Simulation summary

compound, space group, system, measured, functional, remark, top zone-centre optical mode [1/cm]
Sc3SeS, P2/m, on the lattice of In3SeS, -, r2SCAN, without LO-TO splitting, 252
tetragonal ordered Sc0.75In0.25N, "I4/mmm, No. 139", 4.5 GPa, -, PBEsol, without LO-TO splitting, 538
Zr3Ir2NiZnAl2, Amm2, -, -, PBEsol, without LO-TO splitting, 311
rhombohedral ordered In0.25Ga0.75As0.5Sb0.5, "R3m, No. 160", biaxially strained by -1.5% in the (11-20) plane, -, r2SCAN, without LO-TO splitting, 262
orthorhombic Li2SOH2, "Pmn2_1, No. 31", -, -, MACE-MPA-0+D3(BJ) (machine-learned potential), without LO-TO splitting, 3632
orthorhombic Ag2GeTe3, "Cmc2_1, No. 36", -, -, PBEsol, without LO-TO splitting, 228
trigonal LaH2I, "P-3m1, No. 164", -, -, r2SCAN+D3(BJ), without LO-TO splitting, 1049
tetragonal Mg2AgAlSe4, "I-42m, No. 121", -, -, PET-OMAD-S (machine-learned potential), without LO-TO splitting, 344
α-quartz SiO2, -, 4.5 GPa, "SiO2 (P3221) at ambient pressure: highest zone-centre phonon 1157 cm⁻¹ (1.5 K, infrared reflectivity fit)", r2SCAN, without LO-TO splitting, 1157
hexagonal Ta3AlC2, "P6_3/mmc, No. 194", 4 GPa, -, PET-MAD-S 1.6 (machine-learned potential), without LO-TO splitting, 671
tetragonal TiPtAuZn, "I-4m2, No. 119", -, -, MACE-MPA-0 (machine-learned potential), doubtful: it relaxed to a cell whose proportions differ from the given one's by over 8%; without LO-TO splitting, 196
tetragonal K2HgSnSe4, "I-42m, No. 121", "ε_biax = +3% in the (001) plane, all other strains zero", -, HSE06, without LO-TO splitting, 241